Simulation summary

Within DFT-LDA, trigonal As1 Cl1 Cr1 [P3m1, trigonal] (remark: not the ground state) is found to have a net magnetic moment μ of 0.97 μ_B/atom.

cubic boron phosphide [F-43m, cubic] (on the lattice of BAs) was studied in rev-vdW-DF2, where its G_Hill equals 117.7 GPa, its Young's modulus E in the Hill approximation equals 230.9 GPa, its elastic constant C11 equals 222.3 GPa, its elastic constant C12 equals 0.03 GPa and its elastic constant C44 equals 122.4 GPa. As measured, unstrained BP (F-43m) has a shear modulus of 157 GPa (polycrystal, derived from nanoindentation modulus and X-ray bulk modulus), a Young's modulus of 324 GPa and a C44 of 190 GPa (single crystal, picosecond interferometry at room temperature). As measured, unstrained BP (cubic, F-43m) has a C11 of 315 GPa (single crystal, 298 K). As measured, unstrained BP (zincblende, F-43m) has a C12 of 100 GPa (298 K, Brillouin scattering).

Within r²SCAN, trigonal Al2 As1 In6 P7 [P3m1, trigonal] is found to have a m_h* (harmonic average over directions) of 0.269 m_0.

Within DFT-LDA, YHF [F-43m] (at 8 GPa) (remark: doubtful; without LO-TO splitting) is found to have an ω_max(Γ) of 1069 cm^-1.

SrGeMoO6 [P312] (-0.75% biaxial strain in the (11-20) plane) was studied in HSE06@PBE, where its calculated minimum direct band gap equals 3.756 eV.

Within PBE+D3(BJ), orthorhombic Au1 I1 P1 Sb1 [Pmc2_1, orthorhombic] (at 2 GPa) is found to have a density of states within about 0.2 eV of the Fermi energy of 0.476 states/eV per atom.

Within PBE+D3(BJ), monoclinic Br1 Cl1 V1 [Cm, monoclinic] (at 2 GPa) (remark: doubtful: differences from other cells or methods may come from unequal k-meshes, smearings or other settings) is found to have a largest on-site spin moment of 2.279 μB.

Within GFN1-xTB (tight binding), WMoS2Se2 [Cm] (+0.5% biaxial strain in the (100) plane) is found to have a cell volume per atom of 18.4 Å³ per atom.

Within LAK, delafossite copper indium oxide is found to have a calculated electronic band gap of 0.89 eV.

trigonal Al2 Ge2 Te5 [P-3m1, trigonal] was studied in rVV10, where its density equals 5.450 g/cm3, its nearest-neighbor distance averaged over all atoms equals 2.899 Å, its lattice parameter a equals 4.162 Å, its c equals 17.00 Å and its avg. NN distance at the Al site (3 neighbors) equals 2.760 Å.

hexagonal C1 Hf3 N2 [P6_322, hexagonal] (+2.4% biaxial strain in the (0001) plane, other dimensions held) was studied in PET-MAD-S 1.6 (machine-learned potential), where its E(ε) − E(0) equals 23.28 meV per atom and its ⟨σ_∥⟩ (tension positive) equals 12.41 GPa.

monoclinic La1 N4 Sr2 Ta1 [C2/m, monoclinic] was studied in MACE-MPA-0 (machine-learned potential), where its formation energy per atom equals -1.07 eV per atom.